Computed values

Task: estimate the GGA-PBEsol result for TaMnGa in I4mm, No. 107.
Answer: second-order elastic constant C12 102.7 GPa, second-order elastic constant C13 186.2 GPa, second-order elastic constant C33 236.6 GPa, second-order elastic constant C44 78.78 GPa, largest on-site spin moment 0.576 Bohr magnetons and ν_VRH 0.369

Task: estimate the GGA-PBEsol result for Co3Si in Pm-3m, No. 221.
Answer: second-order elastic constant C12 206.0 GPa, second-order elastic constant C44 182.4 GPa, largest on-site spin moment 0.371 Bohr magnetons and ν_VRH 0.281

Q: What does GGA-PBEsol give for L12 Ni3Fe in Pm-3m?
A: The second-order elastic constant C12 is 179.0 GPa, the second-order elastic constant C44 is 148.2 GPa, the largest on-site spin moment is 2.870 Bohr magnetons, the ν_VRH is 0.291, the v_L (polycrystal) is 6.391 km/s and the polycrystalline shear wave velocity is 3.469 km/s.
Experiment gives it a C12 of 148 GPa (298 K), a C44 of 123 GPa (rectangular parallelepiped resonance) and an ordered moment of 2.97 μB (Cu3Au type (L1_2), for Fe, 298 K, neutron diffraction and magnetization).

Q: What does GGA-PBEsol give for YUBi2 in P4/mmm?
A: The second-order elastic constant C12 is 91.78 GPa, the second-order elastic constant C13 is 7.37 GPa, the second-order elastic constant C33 is 179.9 GPa, the second-order elastic constant C44 is 8.29 GPa, the largest on-site spin moment is 2.359 Bohr magnetons and the ν_VRH is 0.371.

Task: estimate the r²SCAN result for L21 FeCo2Ga.
Answer: second-order elastic constant C12 161.6 GPa, second-order elastic constant C44 152.4 GPa, largest on-site spin moment 2.960 Bohr magnetons, ν_VRH 0.278, v_L (polycrystal) 6.208 km/s and polycrystalline shear wave velocity 3.442 km/s

Task: estimate the GGA-PBEsol result for FeRu2Ga in Fm-3m (at 6 GPa).
Answer: second-order elastic constant C12 220.4 GPa, second-order elastic constant C44 161.4 GPa, largest on-site spin moment 2.579 Bohr magnetons, ν_VRH 0.307, v_L (polycrystal) 6.333 km/s and polycrystalline shear wave velocity 3.339 km/s

Q: What does r²SCAN give for TaCo in Pm-3m (remark: not the ground state)?
A: The second-order elastic constant C12 is 161.8 GPa, the second-order elastic constant C44 is 107.0 GPa, the largest on-site spin moment is 1.669 Bohr magnetons, the ν_VRH is 0.305, the v_L (polycrystal) is 5.057 km/s and the polycrystalline shear wave velocity is 2.679 km/s.

Task: estimate the r²SCAN result for Rh2CoIn in I4/mmm, No. 139 (remark: doubtful: the cell isn't fully relaxed).
Answer: second-order elastic constant C12 136.7 GPa, second-order elastic constant C13 155.4 GPa, second-order elastic constant C33 244.4 GPa, second-order elastic constant C44 94.56 GPa, largest on-site spin moment 2.227 Bohr magnetons and ν_VRH 0.337

Q: What does LDA give for 1T-manganese ditelluride?
A: The second-order elastic constant C12 is 21.29 GPa, the second-order elastic constant C13 is 31.35 GPa, the second-order elastic constant C33 is 58.08 GPa, the second-order elastic constant C44 is 25.80 GPa, the largest on-site spin moment is 2.260 Bohr magnetons and the E_MCA (positive: easy axis, negative: easy plane) is 0.177 meV per atom.
Experimentally, MnTe2 (cubic, Pa-3) has an ordered moment of 5 μB (for Mn, 4.2 K).

Q: What does r²SCAN give for TiF3 in Pm-3m?
A: The second-order elastic constant C12 is 30.58 GPa, the second-order elastic constant C44 is 13.31 GPa, the largest on-site spin moment is 0.929 Bohr magnetons, the ν_VRH is 0.345, the v_L (polycrystal) is 7.568 km/s and the polycrystalline shear wave velocity is 3.681 km/s.

Q: What does r²SCAN give for PuSe in Pm-3m?
A: The second-order elastic constant C12 is 57.14 GPa, the second-order elastic constant C44 is 41.86 GPa, the largest on-site spin moment is 5.663 Bohr magnetons, the ν_VRH is 0.292, the v_L (polycrystal) is 3.360 km/s and the polycrystalline shear wave velocity is 1.819 km/s.

Q: What does r²SCAN give for Ni3Cd in I4/mmm (on the lattice of Ni3Ga)?
A: The second-order elastic constant C12 is 244.7 GPa, the second-order elastic constant C13 is 294.1 GPa, the second-order elastic constant C33 is 345.0 GPa, the second-order elastic constant C44 is 145.7 GPa, the largest on-site spin moment is 0.571 Bohr magnetons and the ν_VRH is 0.386.

Task: estimate the GGA-PBEsol result for Ni2Pt in P-3m1, No. 164 (on the lattice of Ir2Pt).
Answer: second-order elastic constant C12 65.31 GPa, second-order elastic constant C13 43.66 GPa, second-order elastic constant C33 146.4 GPa, second-order elastic constant C44 39.74 GPa, largest on-site spin moment 0.796 Bohr magnetons and ν_VRH 0.256

Task: estimate the r²SCAN result for HfPdCo in I4mm, No. 107.
Answer: second-order elastic constant C12 136.3 GPa, second-order elastic constant C13 118.2 GPa, second-order elastic constant C33 254.1 GPa, second-order elastic constant C44 63.47 GPa, largest on-site spin moment 1.607 Bohr magnetons and ν_VRH 0.324

Q: What does GGA-PBEsol give for MgMnRhPt in F-43m, No. 216?
A: The second-order elastic constant C12 is 129.4 GPa, the second-order elastic constant C44 is 105.3 GPa, the largest on-site spin moment is 3.613 Bohr magnetons, the ν_VRH is 0.295, the v_L (polycrystal) is 4.886 km/s and the polycrystalline shear wave velocity is 2.633 km/s.

Q: What does r²SCAN give for KFeO3 in Pm-3m, No. 221 (remark: doubtful)?
A: The second-order elastic constant C12 is 68.03 GPa.

Task: estimate the GGA-PBEsol result for FeIrMnGa in F-43m, No. 216.
Answer: second-order elastic constant C12 180.4 GPa, second-order elastic constant C44 137.1 GPa, largest on-site spin moment 2.858 Bohr magnetons and ν_VRH 0.340

Task: estimate the LDA result for rock-salt plutonium monobismuthide.
Answer: second-order elastic constant C12 5.13 GPa, second-order elastic constant C44 12.15 GPa, largest on-site spin moment 4.880 Bohr magnetons, ν_VRH 0.292, v_L (polycrystal) 2.858 km/s and polycrystalline shear wave velocity 1.550 km/s
In the lab, it shows an ordered moment of 0.5 μB (for Pu).

Task: estimate the GGA-PBEsol result for Fe2NiPt in P4/mmm.
Answer: second-order elastic constant C12 193.2 GPa, second-order elastic constant C13 162.6 GPa, second-order elastic constant C33 331.8 GPa, second-order elastic constant C44 137.9 GPa, largest on-site spin moment 2.721 Bohr magnetons and ν_VRH 0.293

Q: What does GGA-PBEsol give for FeRhPd2 in P4/mmm, No. 123?
A: The second-order elastic constant C12 is 184.2 GPa, the second-order elastic constant C13 is 173.7 GPa, the second-order elastic constant C33 is 305.1 GPa, the second-order elastic constant C44 is 126.1 GPa, the largest on-site spin moment is 3.151 Bohr magnetons and the ν_VRH is 0.309.

Q: What does r²SCAN give for CuTi in Pm-3m, No. 221 (on the lattice of CuHf)?
A: The second-order elastic constant C12 is 57.48 GPa, the second-order elastic constant C44 is 47.77 GPa, the largest on-site spin moment is 0.728 Bohr magnetons, the ν_VRH is 0.302, the v_L (polycrystal) is 4.441 km/s and the polycrystalline shear wave velocity is 2.363 km/s.
When unstrained CuTi (amorphous) is measured, the Poisson's ratio is 0.36 (293 K).

Task: estimate the r²SCAN result for MgMnCoPt in F-43m, No. 216 (on the lattice of MgMnRhPt).
Answer: second-order elastic constant C12 74.74 GPa, second-order elastic constant C44 78.00 GPa, largest on-site spin moment 3.861 Bohr magnetons, ν_VRH 0.271, v_L (polycrystal) 4.088 km/s and polycrystalline shear wave velocity 2.292 km/s

Q: What does GGA-PBEsol give for B2 iron rhodium?
A: The second-order elastic constant C12 is 189.5 GPa, the second-order elastic constant C44 is 123.7 GPa, the largest on-site spin moment is 3.128 Bohr magnetons, the ν_VRH is 0.328, the v_L (polycrystal) is 5.799 km/s and the polycrystalline shear wave velocity is 2.936 km/s.
When FeRh (Pm-3m) is measured, the ordered moment is 3.2 μB (CsCl type, for Fe, antiferromagnetic phase, neutron diffraction).

Q: What does r²SCAN give for FeRhNi2 in P4/mmm, No. 123?
A: The second-order elastic constant C12 is 200.6 GPa, the second-order elastic constant C13 is 166.1 GPa, the second-order elastic constant C33 is 309.6 GPa, the second-order elastic constant C44 is 137.9 GPa, the largest on-site spin moment is 3.236 Bohr magnetons and the ν_VRH is 0.300.

Task: estimate the GGA-PBEsol result for UPt2In in Fm-3m, No. 225 (remark: not the ground state).
Answer: second-order elastic constant C12 135.1 GPa, second-order elastic constant C44 17.12 GPa, largest on-site spin moment 1.502 Bohr magnetons, ν_VRH 0.428, v_L (polycrystal) 3.474 km/s and polycrystalline shear wave velocity 1.229 km/s

Q: What does LDA give for CoNi2Zn in P4/mmm, No. 123?
A: The second-order elastic constant C12 is 198.0 GPa, the second-order elastic constant C13 is 192.4 GPa, the second-order elastic constant C33 is 286.5 GPa, the second-order elastic constant C44 is 113.7 GPa, the largest on-site spin moment is 1.353 Bohr magnetons and the E_MCA (positive: easy axis, negative: easy plane) is -0.009 meV per atom.

Q: What does GGA-PBEsol give for Sc2MnNi in P4/mmm, No. 123?
A: The second-order elastic constant C12 is 66.68 GPa, the second-order elastic constant C13 is 66.72 GPa, the second-order elastic constant C33 is 99.82 GPa, the second-order elastic constant C44 is 60.16 GPa, the largest on-site spin moment is 2.040 Bohr magnetons and the ν_VRH is 0.270.

Task: estimate the N12 result for VCuZn2 in P4/mmm, No. 123 (remark: not the ground state).
Answer: second-order elastic constant C12 87.40 GPa, second-order elastic constant C13 98.05 GPa, second-order elastic constant C33 146.0 GPa, second-order elastic constant C44 92.71 GPa, largest on-site spin moment 0.779 Bohr magnetons and ν_VRH 0.291

Q: What does GGA-PBEsol give for chromium trihydride (CrH3) in Pm-3m, No. 221?
A: The second-order elastic constant C12 is 49.96 GPa, the second-order elastic constant C44 is 121.0 GPa, the ν_VRH is 0.168, the v_L (polycrystal) is 8.659 km/s, the polycrystalline shear wave velocity is 5.471 km/s and the Debye temperature from elastic constants is 1051 K.

Task: estimate the GGA-PBEsol result for ReNiSn in F-43m (on the lattice of MnNiSn).
Answer: second-order elastic constant C12 161.1 GPa, second-order elastic constant C44 52.38 GPa, largest on-site spin moment 1.558 Bohr magnetons, ν_VRH 0.373, v_L (polycrystal) 4.718 km/s and polycrystalline shear wave velocity 2.122 km/s

Task: estimate the r²SCAN result for NbRuCoAl in F-43m, No. 216.
Answer: second-order elastic constant C12 169.4 GPa, second-order elastic constant C44 122.9 GPa, largest on-site spin moment 1.204 Bohr magnetons, ν_VRH 0.304, v_L (polycrystal) 6.430 km/s and polycrystalline shear wave velocity 3.413 km/s

Q: What does GGA-PBEsol give for Co2NiGe in P4/mmm, No. 123 (remark: doubtful: it relaxed to a cell whose proportions differ from the given one's by over 8%)?
A: The second-order elastic constant C12 is 176.6 GPa, the second-order elastic constant C13 is 178.1 GPa, the second-order elastic constant C33 is 277.8 GPa, the second-order elastic constant C44 is 137.3 GPa, the largest on-site spin moment is 0.891 Bohr magnetons and the ν_VRH is 0.309.